DFT results

At the PBE level, zinc-blende InSb (F-43m) (-2% uniaxial strain along [110]) shows an atomic volume of 36.2 Å3/atom. In the lab, unstrained InSb (F-43m) shows a volume of 33.98 Å³/atom (diffraction).

According to Stillinger-Weber (force field), CdHg4Se5 (R3m) has an atomic volume of 28.1 Å3/atom.

At the PBEsol level, W2MoO9 (P4/mmm, No. 123) (under 4 GPa pressure) shows an atomic volume of 13.5 Å3/atom.

At the PBE+U level, LiAg2VO4 (Pmn21, No. 31) shows an atomic volume of 13.9 Å3/atom.

At the PET-MAD-S 1.6 (machine-learned potential) level, K4GeCS6 (P-62m) shows an atomic volume of 28.1 Å3/atom.

At the PET-OMat-S (machine-learned potential) level, Hf2InS3 (P-3m1, No. 164) shows an atomic volume of 22.3 Å3/atom.

At the PET-OMAD-S (machine-learned potential) level, GeSi6C7 (R3m, No. 160) (uniaxially strained by +1% along [11-20]) shows an atomic volume of 10.6 Å3/atom.

At the PET-MAD-S 1.6 (machine-learned potential) level, ZrVMoSi6 (P2) (-0.8% biaxial strain in the (001) plane) shows an atomic volume of 13.8 Å3/atom.

According to PBEsol, rhombohedral antimony (R-3m, No. 166) has an atomic volume of 29.6 Å3/atom. As measured, it has a volume of 30.14 Å³/atom (diffraction).

At the rigid-ion Morse (force field) level, ordered Ge0.25Si0.75O2 (P2/m, No. 10) ((010) in-plane biaxial strain of -2%) shows an atomic volume of 8.4 Å3/atom.

According to PBE, Cu4InGa3O8 (P-3m1, No. 164) ((0001) in-plane biaxial strain of +1.5%) has an atomic volume of 12.4 Å3/atom.

According to PBEsol, InBAsSb (R3m, No. 160) has an atomic volume of 20.7 Å3/atom.